Q: What does PBE give for AlBN2 in P3m1 (biaxially strained by -2.4% in the (0001) plane)?
A: The volume is 8.0 Å³ per atom.

Q: What does PBEsol give for KNaO8I2 in R-3m?
A: The volume is 17.0 Å³ per atom.

Q: What does LDA give for TaIrCo2 in P4/mmm?
A: The volume is 12.5 Å³ per atom.

Q: What does PBEsol give for NiIr in Pm-3m (at 1.5 GPa)?
A: The volume is 12.2 Å³ per atom.

Task: estimate the MACE-MPA-0 (machine-learned potential) result for LiMnAs in P4/nmm.
Answer: volume 14.9 Å³ per atom

Q: What does PBEsol give for ordered Mg0.2Hg0.6Zn0.2Te in Imm2 (biaxially strained by +0.75% in the (100) plane)?
A: The volume is 33.2 Å³ per atom.

Task: estimate the r²SCAN+rVV10 result for Ba2ZrTiO6 in P4/mmm (+2% uniaxial strain along [001]).
Answer: volume 13.9 Å³ per atom

Q: What does PBEsol give for ordered Zr0.25Ti0.75O2 in Cm (biaxially strained by +2% in the (010) plane)?
A: The volume is 12.3 Å³ per atom.

Q: What does LDA give for Pt3Hg in Pm-3m?
A: The volume is 15.7 Å³ per atom.

Task: estimate the r2SCAN result for ordered Hg0.25Zn0.75S in P3m1.
Answer: volume 21.0 Å³ per atom

Q: What does PBEsol give for Ru3Mo in Pmmm?
A: The volume is 13.8 Å³ per atom.

Task: estimate the LDA result for h-BN in P63/mmc (biaxially strained by +1.5% in the (0001) plane).
Answer: volume 9.1 Å³ per atom
Experimentally, unstrained BN (P63/mmc) has a volume of 9.04 Å³/atom (diffraction).

Task: estimate the MACE-MPA-0 (machine-learned potential) result for HfSnNO in R3m.
Answer: volume 18.5 Å³ per atom

Q: What does PBE give for Pd3Ru2PtSi3 in Amm2 (biaxially strained by -1% in the (001) plane)?
A: The volume is 14.4 Å³ per atom.

Q: What does PBE give for InGa2BAs4 in P3m1?
A: The volume is 22.6 Å³ per atom.

Q: What does LDA give for ordered In0.5Al0.5Bi in P-4m2 (biaxially strained by +2.4% in the (001) plane)?
A: The volume is 34.8 Å³ per atom.

Task: estimate the revPBE result for rock-salt GeS in Fm-3m.
Answer: volume 20.5 Å³ per atom
In experiments on GeS (Pnma), the volume is 20.54 Å³/atom (diffraction).

Q: What does PBEsol give for wurtzite CdTe in P63mc (biaxially strained by +2% in the (11-20) plane)?
A: The volume is 34.9 Å³ per atom.
As measured, unstrained CdTe (F-43m) has a volume of 34.01 Å³/atom (diffraction).

Q: What does PBE give for SnGeSe2 in P4/mmm?
A: The volume is 25.6 Å³ per atom.

Q: What does PET-OMat-S (machine-learned potential) give for Pb2SbVO6 in Amm2?
A: The volume is 19.1 Å³ per atom.

Q: What does SevenNet-l3i5 (machine-learned potential) give for NbVW2 in P2/m ([010] axis strained uniaxially by +2.4%)?
A: The volume is 16.0 Å³ per atom.

Task: estimate the PBEsol result for NiFe in P-6m2 (-1.6% uniaxial strain along [1-100]).
Answer: volume 10.7 Å³ per atom
Measurements on unstrained NiFe (P4/mmm) find a volume of 11.49 Å³/atom (diffraction).

Task: estimate the MACE-MPA-0 (machine-learned potential) result for AgCuAs2S2 in Pmn21.
Answer: volume 22.1 Å³ per atom

Q: What does PET-OMat-S (machine-learned potential) give for ordered In0.5Al0.5BN2 in P-4m2?
A: The volume is 9.2 Å³ per atom.

Q: What does MACE-MPA-0 (machine-learned potential) give for RuGe in Pm-3m?
A: The volume is 13.8 Å³ per atom.

Q: What does PBE give for Cs2RbYCl6 in Fm-3m?
A: The volume is 38.6 Å³ per atom.

Task: estimate the PBE result for cubic GaN.
Answer: volume 11.8 Å³ per atom
Experiment gives GaN (P63mc) a volume of 11.52 Å³/atom (diffraction).

Q: What does PET-OMAD-S (machine-learned potential) give for TaSiC2 in P3m1 (P3m1 order with 25% unlike pairs)?
A: The volume is 12.2 Å³ per atom.

Task: estimate the PBEsol result for TmNiAs in F-43m.
Answer: volume 17.9 Å³ per atom

Task: estimate the PET-OMat-S (machine-learned potential) result for Ba2CuCrF8 in Fmmm (biaxially strained by -1.5% in the (100) plane).
Answer: volume 17.2 Å³ per atom

Task: estimate the PET-OMAD-S (machine-learned potential) result for WNi2Al in Fm-3m (at 12 GPa).
Answer: volume 11.9 Å³ per atom

Task: estimate the r2SCAN result for Pd3Nb2S8 in Pbam.
Answer: volume 20.8 Å³ per atom